Within PET-OMat-S (machine-learned potential), W3MoO12 [I4mm, No. 107] (+1.5% (100) biaxial strain) is found to have a volume of 14.7 Å³ per atom.
Al3PAs2 [Imm2, No. 44] (ε_[010] = -1%, uniaxial) was studied in GFN1-xTB (tight binding), where its volume equals 21.4 Å³ per atom.
Within DFT-r2SCAN, CuNiSe2 [P3m1, No. 156] is found to have a volume of 18.3 Å³ per atom.
γ-CuI [F-43m] (+2% biaxial strain in the (111) plane) was studied in DFT-PBE, where its volume equals 29.2 Å³ per atom. Measurements on unstrained CuI (F-43m) find a volume of 27.74 Å³/atom (diffraction).
anhydrous zinc sulfate [F-43m, No. 216] (at 6 GPa) was studied in vdW-DF-cx, where its volume equals 18.7 Å³ per atom. Measurements on ZnSO4 (Pnma) at ambient pressure find a volume of 11.48 Å³/atom (diffraction).
AuNiSnBi [P3m1, No. 156] was studied in DFT-PBE, where its volume equals 22.1 Å³ per atom.
Within DFT (LDA), Sn2GeSi [C2/m, No. 12] (+1.5% (100) biaxial strain) is found to have a volume of 26.8 Å³ per atom.
Zr3Ti3WN7 [Cm, No. 8] was studied in DFT-PBE, where its volume equals 10.8 Å³ per atom.
Within MACE-MPA-0 (machine-learned potential), Eu4Ag3InAs4 [P-6m2, No. 187] (at 1 GPa) is found to have a volume of 24.5 Å³ per atom.
Within DFT-PBE, AlInN2 [R-3m] is found to have a volume of 10.8 Å³ per atom.
Cd5ZnS6 [Cm, No. 8] was studied in DFT-r2SCAN, where its volume equals 24.4 Å³ per atom.
GeSiO4 [F-43m, No. 216] was studied in AM05, where its volume equals 19.3 Å³ per atom.
Within DFT-PBEsol, Mg3ZnO4 [Cmmm, No. 65] is found to have a volume of 9.4 Å³ per atom.
Within DFT-PBEsol, Pt [Fm-3m] is found to have a volume of 15.1 Å³ per atom. Experiment gives it a volume of 15.09 Å³/atom (diffraction).
Ti2AlSe4 [Fd-3m, No. 227] (at 9 GPa) was studied in PET-OMat-S (machine-learned potential), where its volume equals 19.8 Å³ per atom.
MnFe3 [Cmmm] was studied in DFT-PBEsol, where its volume equals 10.8 Å³ per atom.
delafossite ScCuO2 [R-3m, No. 166] was studied in r²SCAN+D3(BJ), where its volume equals 12.6 Å³ per atom. When it is measured, the volume is 12.75 Å³/atom (diffraction).
Within DFT-PBE, La11Co4Tl4In5 [Cmmm, No. 65] is found to have a volume of 27.5 Å³ per atom.
Sc2PtPd [Fm-3m, No. 225] was studied in DFT-PBE, where its volume equals 18.1 Å³ per atom.
L10 AuAg [P4/mmm] was studied in DFT-PBE, where its volume equals 17.8 Å³ per atom.
CdHgPCl [Pmm2] was studied in DFT-PBE, where its volume equals 29.5 Å³ per atom.
CuBiOTe [P4/nmm, No. 129] (+1% (001) biaxial strain) was studied in PET-OMat-S (machine-learned potential), where its volume equals 20.2 Å³ per atom.
LaAuGe [P6_3mc, No. 186] was studied in DFT-PBE, where its volume equals 24.1 Å³ per atom. In experiments on it, the volume is 23.45 Å³/atom (diffraction).
W2Mo2Ge3Si5 [Pm, No. 6] (ε_[010] = +3%, uniaxial) was studied in DFT-PBEsol, where its volume equals 14.2 Å³ per atom.